Simulation summary

Within DFT-LDA, tetradymite-type Bi2Te2Se (+3% uniaxial strain along [1-100], other dimensions held) (remark: without LO-TO splitting) is found to have a highest zone-center phonon frequency of 147 cm⁻¹. Measurements on unstrained Bi2Te2Se (R-3m) find a highest zone-centre phonon of 157.7 cm⁻¹ (8 K, Raman scattering).
orthorhombic strontium lead tin oxide (SrPbSn2O6) (Imm2) was studied in SevenNet-0+D3(BJ) (machine-learned potential) (remark: without LO-TO splitting), where its highest zone-center phonon frequency equals 720 cm⁻¹.
MgCd4SSe4 (Imm2) was studied in DFT (PBEsol) (remark: without LO-TO splitting), where its highest zone-center phonon frequency equals 326 cm⁻¹.
Within DFT (PBEsol), SrPtGa2Si (I4mm) (remark: without LO-TO splitting) is found to have a highest zone-center phonon frequency of 330 cm⁻¹.
Within BEEF-vdW, hexagonal lithium vanadium telluride (LiVTe2) (P6_3/mmc) (+1% biaxial strain in the (0001) plane) (remark: doubtful: the result may have an error that comes from the set-up or the analysis; without LO-TO splitting) is found to have a highest zone-center phonon frequency of 283 cm⁻¹.
ZrAgInAl (Pmmm) was studied in DFT-LDA (remark: without LO-TO splitting), where its highest zone-center phonon frequency equals 292 cm⁻¹.
cubic gadolinium scandium oxide (Gd3ScO) (Pm-3m) (at 6 GPa) was studied in SevenNet-0 (machine-learned potential) (remark: not the ground state; without LO-TO splitting), where its highest zone-center phonon frequency equals 185 cm⁻¹.
Within HSE06 hybrid DFT, triclinic In2Ga4NP4As (P1) (-1% biaxial strain in the (100) plane) (remark: without LO-TO splitting) is found to have a highest zone-center phonon frequency of 561 cm⁻¹.